Calculations on ThRhSi3 (I4mm, tetragonal) with PBEsol yield an electronic DOS in a window of about ±0.2 eV centered on the Fermi energy of 0.358 states/eV per atom.
With PBEsol+D3(BJ), we obtain for α-tin monoxide an electronic DOS in a window of about ±0.2 eV centered on the Fermi energy of 0.088 states/eV per atom.
With WC, we obtain for the (110) surface of HfSnS4 (I41/a) (8.8 Å film) an E_vac − E_CBM of 4.98 eV.
Calculations on ordered Hf0.75Zr0.25O2 (P1, triclinic) with PBE yield a reciprocal of the direction-averaged inverse hole effective mass of 2.422 m0 and a mixing energy relative to HfO2 and ZrO2 in the P21/c structure of 0.637 meV atom⁻¹.
Calculations on MgNi2O4 (I4_1/a, tetragonal) with PBE yield a V/N of 10.2 Å3/atom.
Calculations on the (110) surface of B3 titanium carbide (10.0-Å-thick slab) with HSE06 yield an E_vac − E_CBM of 3.05 eV.
With PBEsol, we obtain for the (010) surface of gallium niobate (Cmmm, orthorhombic) (6.7-Å-thick slab) an E_vac − E_CBM of 4.39 eV.
With SevenNet-l3i5 (machine-learned potential), we obtain for ordered Zr0.5Ti0.5Si (Pmc2_1, orthorhombic) a V/N of 16.6 Å3/atom.
Calculations on a neutral vacancy on the Al sublattice (site 5 of 5) in NbMoAl10 (P312, trigonal) (periodic cell with 36 atoms) with r2SCAN yield an electronic DOS in a window of about ±0.4 eV centered on the Fermi energy of 0.467 states/eV per atom.
With HSE06@PBE, we obtain for a neutral W-on-Mo antisite (next to 6 S) in ordered Mo0.5W0.5S1.5Se0.5 (P3m1, trigonal) (periodic cell with 36 atoms) a calculated maximum bandgap in the neighbourhood of the Fermi energy of 1.204 eV and a calculated HOMO-LUMO gap of 1.204 eV.
Calculations on GeSiN2O (Cc, monoclinic) with MACE-MPA-0+D3(BJ) (machine-learned potential) yield a V/N of 12.9 Å3/atom.
Calculations on a neutral Cu interstitial in Mg3ZnO4 (Pmm2) (under +0.75% of biaxial strain in the (010) plane ({0001} on the underlying hexagonal axes), 32-atom cell) with PBE yield a calculated maximum bandgap in the neighbourhood of the Fermi energy of 1.280 eV and a calculated HOMO-LUMO gap of 0.000 eV.
Calculations on GaAlO3 (Pmn2_1, orthorhombic) with PBE (remark: doubtful: it includes the strain energy of another functional's geometry) yield a formation energy of -2.20 eV per atom.
With HSE06, we obtain for TiGe2O6 (C2, monoclinic) a calculated Eg of 5.79 eV.
With RPBE, we obtain for TaVSe8 (P422, tetragonal) a net magnetization of 0.07 μB/atom.
With PBE+D3(BJ), we obtain for a neutral Mo vacancy in WMoSe2Te2 (P3m1) (24-atom cell, from the pure elements) an E_form of 3.88 eV.
Calculations on the (100) surface of Ca3GaAl2Sb (Imm2, orthorhombic) (8.6-Å-thick slab) with r²SCAN+D3(BJ)-ATM (remark: doubtful: it includes the strain energy of another functional's geometry) yield a surface energy σ of 0.89 J/m^2.
With r²SCAN+rVV10, we obtain for a neutral Th-on-Co antisite in ThCoSi3 (I4mm, tetragonal) (periodic cell with 25 atoms) an electronic DOS in a window of about ±0.4 eV centered on the Fermi energy of 0.508 states/eV per atom.
With PBEsol, we obtain for a (100) film of HfWNi4 (about 8 Å thick ({001} on the underlying tetragonal axes), with Fe for the outermost Ni) an electronic DOS in a window of about ±0.2 eV centered on the Fermi energy of 0.966 states/eV per atom, a spin polarization P close to the Fermi level of -16.71 % and a maximum local spin moment of 2.004 μB.
Calculations on a two-dimensional structure of Sc2Ge2Se5 (P-3m1, trigonal) (2L) with HSE06 yield an ionisation energy of 6.30 eV.
With r2SCAN, we obtain for ordered Ti0.5Zr0.5O2 (Cmmm, orthorhombic) a calculated Eg of 2.40 eV. Experimentally, Ti0.5Zr0.5O2 (alloy, Pbcn) has a band gap of 3.65 eV (diffuse reflectance at room temperature).
Calculations on ordered Ga0.5In0.5N (R-3m, rhombohedral) with PET-OMAD-S+D3(BJ) (machine-learned potential) yield a V/N of 10.8 Å3/atom.
Calculations on Ni substituting for Mn in AlB2-type MnB2 (P6/mmm) (1 in 8) with PET-OMat-S (machine-learned potential) yield an energy of substitution of 1.69 eV.
With r2SCAN, we obtain for Au substituting for Ni (site 1 of 4) in ordered CoNiSi0.5Ge0.5 (Pm, monoclinic) (with 25% gold) an electronic DOS in a window of about ±0.4 eV centered on the Fermi energy of 0.564 states/eV per atom, a spin polarization P close to the Fermi level of -26.24 %, a total spin moment per cell of 2.514 μB and a maximum local spin moment of 1.218 μB.